Computed values

HISS gives Ta₇Zr (P4/mmm, no. 123) a calculated band gap of 0.00 eV. HSE12 predicts that CrWV₂Ta₂ (P4mm, no. 99) has a volume of 14.9 Å³/atom. DFT (PBEsol) predicts that SnGe (C2/m, no. 12) (remark: metallic, and in good metals electrons carry most of the heat; the lattice part leaves out scattering by electrons, so may be too high) has a lowest optical phonon at the zone centre (negative if imaginary) of 40.16 cm⁻¹, a mean lattice thermal conductivity at 300 K of 15.99 W/(m K) and a mean lattice thermal conductivity at 300 K with a single isotope of each element of 16.86 W/(m K). r2SCAN meta-GGA predicts that NiRh₂Ta (P4/mmm, no. 123) has a resistivity from phonons at 300 K (in the basal plane) of 19.54 μΩ cm, a resistivity from phonons at 300 K (along c) of 22.23 μΩ cm, an electron-phonon coupling constant λ of 0.302 and an electrons' mean free path at 300 K of 7.171 nm. PET-OMat-S (machine-learned potential) predicts that CuRhMg₄ (I422, no. 97) (remark: without LO-TO splitting) has a top optical phonon of 280 cm-1. B1WC gives ZnMgO₂ (Pmmn, no. 59) (+1.5% biaxial strain in the (100) plane) a calculated smallest direct gap of 4.239 eV. In the lab, ZnMgO2 (alloy, P63mc) shows a band gap of 4.5 eV (film). SevenNet-0 (machine-learned potential) gives CuAg₂Co (P4/mmm, no. 123) a volume of 14.7 Å³/atom. r2SCAN meta-GGA predicts that CdCaBaSe₃ (Cmcm, no. 63) has a volume of 29.1 Å³/atom.